Calculated properties

* TaSTe (R3m, rhombohedral): rev-vdW-DF2 DOS near EF (about ±0.2 eV) 0.920 states/eV per atom, mean Fermi velocity ⟨vF⟩ 2.279 10⁵ m/s
* L12 La₃In (Pm-3m, cubic): DFT (LDA) computed band gap Eg 0.00 eV [observed: band gap = 0 eV (a metal, no gap)]
* NbTa₂Si₆ (C222, orthorhombic): MACE-MPA-0 (machine-learned potential) V/N 14.5 Å^3/atom
* zirconium silicon telluride (P4/nmm, tetragonal), [110] axis strained uniaxially by -1%: r2SCAN+rVV10 (remark: doubtful: it relaxed to a cell whose proportions differ from the given one's by over 8%) V/N 22.4 Å^3/atom [observed: unstrained ZrSiTe (P4/nmm): volume = 21.58 Å³/atom (diffraction)]
* NaNiV₂O₇ (P2/c, monoclinic): DFT-r2SCAN net magnetization 0.09 μ_B/atom
* Mo₃CrN₄ (P2/m, monoclinic), (001) plane strained biaxially by +3%, remaining dimensions unchanged: DFT-PBE (remark: doubtful) computed band gap Eg 0.00 eV
* GeSi₃C₃Sn (Pmm2, orthorhombic), uniaxial [100] strain of +3%, laterally clamped: DFT-PBE mean nearest-neighbour distance 2.044 Å, shortest Si–X distance (X in the first shell) 1.911 Å, longest Si–neighbour distance in the first coordination sphere 1.959 Å
* B2PN, sheet: WC computed band gap Eg 1.72 eV
* InGa3P3Sb (Pmm2), +2.4% uniaxial strain along [100]: PET-OMat-S (machine-learned potential) ΔE vs. the undeformed cell 2.703 meV atom⁻¹, applied uniaxial stress (σ > 0 for tension) 1.472 GPa
* IrAgCuIn (Pmmm), -2.25% biaxial strain in the (001) plane, other dimensions held: DFT-PBEsol (remark: doubtful) average in-plane stress (tensile positive) -10.29 GPa
* WNi₂Al (Fm-3m, cubic): EAM (force field) Voigt–Reuss–Hill shear modulus 48.49 GPa, modulus of elasticity (Hill average) 131.4 GPa, elastic constant C11 183.0 GPa, elastic constant C12 135.6 GPa, elastic constant C44 78.03 GPa, Poisson's ratio (Hill) 0.355
* ordered In₀.₅Al₀.₅P₀.₅Sb₀.₅ (R3m, rhombohedral), (0001) plane strained biaxially by +2%, remaining dimensions unchanged: DFT (LDA) mean nearest-neighbour distance 2.571 Å, shortest Al–X distance (X in the first shell) 2.541 Å, longest Al–neighbour distance in the first coordination sphere 2.657 Å
* hafnium nitride (P6₃/mmc, hexagonal): LDA (VWN) DOS near EF (about ±0.2 eV) 0.378 states/eV per atom, mean Fermi velocity ⟨vF⟩ 5.513 10⁵ m/s
* ordered In₀.₅Ga₀.₂₅Al₀.₂₅P (Pmm2, orthorhombic): PET-MAD-S 1.6+D3(BJ) (machine-learned potential) Debye temperature from elastic wave velocities 356.7 K
* Hf₃VC₄ (Pm-3m, cubic): SevenNet-0 (machine-learned potential) Voigt–Reuss–Hill shear modulus 146.8 GPa, modulus of elasticity (Hill average) 370.9 GPa, elastic constant C11 552.0 GPa, elastic constant C12 115.2 GPa, elastic constant C44 112.0 GPa, Poisson's ratio (Hill) 0.263
* LaTiY₂O₆ (P3m1, trigonal), keeping the LaLuY₂O₆ lattice: DFT-PBE net magnetization 0.10 μ_B/atom